r2SCAN+rVV10 predicts that wurtzite ZnS (P63mc) has a bulk modulus of 81 GPa. Experimentally, ZnS (P63mc) has a bulk modulus of 76 GPa (single crystal).
r2SCAN meta-GGA gives orthorhombic Ni6Sr3Sb4As2 (Immm, no. 71) a formation energy of -0.62 eV per atom.